With PBEsol, we obtain for the (010) surface of AgBi2S3F (space group P21/m) (3.9 Å film) a surface energy of 0.32 J/m2. With r²SCAN, we obtain for monoclinic PtI2Br (space group C2/c) an electron effective mass of 0.43 m_e. Calculations on a (100) film of CaAu2In2 (about 9 Å thick (on the ordered crystal's own axes)) with r²SCAN yield a density of states within about 0.2 eV of the Fermi level of 0.541 states/eV per atom. With PET-OMAD-S (machine-learned potential), we obtain for the (11-20) surface of trigonal yttrium hafnium nitride (YHf2N3) (space group P-3m1) (thickness t = 9.7 Å) a surface energy of 2.63 J/m2. With r²SCAN, we obtain for the (110) surface of Y3Ni (space group Pnma) (8.3 Å film) (remark: doubtful: it includes the strain energy of another functional's geometry) a surface energy of 1.19 J/m2. With HSE06, we obtain for the (100) surface of tetragonal lanthanum antimonide (La2Sb) (space group P4/nmm) (thickness t = 9.2 Å) (remark: doubtful: it includes the strain energy of another functional's geometry) a surface energy of 0.82 J/m2. With r2SCAN+D3(BJ), we obtain for monoclinic SnGe2SSe5 (space group Cm) a density of 5.405 g/cm³, a mean distance to the nearest neighbour of 2.519 Å, a lattice constant a of 6.318 Å, a lattice constant b of 10.91 Å, a lattice constant c of 6.156 Å and a β of the conventional cell of 90.70 °. Calculations on the (10-10) surface of trigonal sodium thallium chromium chloride (NaTl2CrCl6) (space group P-3m1) (thickness t = 17.9 Å) with r2SCAN+rVV10 yield a magnetic moment of 0.30 μB/atom. Calculations on Sr4PSbCl2 (space group P2/m) with TM yield a computed band gap of 0.82 eV. With PBEsol, we obtain for YAuGe (space group Cmcm) a volume of 20.7 Å³/atom. Experiment gives YAuGe (P63mc) a volume of 20.52 Å³/atom (diffraction). With MACE-MPA-0 (machine-learned potential), we obtain for Fe2Pt6Ni (space group Fmmm) a shear modulus (Hill average) of 83.16 GPa, a Young's modulus (Hill average) of 222.8 GPa, a highest zone-centre vibration of the computed cell of 244.5 cm⁻¹, a Poisson's ratio (Hill average) of 0.340, a longitudinal speed of sound in a polycrystal of 4.482 km/s and a transverse speed of sound in a polycrystal of 2.208 km/s. With vdW-DF, we obtain for Bi at the Se position (site 2 of 2) in trigonal Pb3SSeTe (space group P3m1) (1 out of 6) (remark: doubtful: it includes the strain energy of another functional's geometry) a substitution energy of 2.32 eV.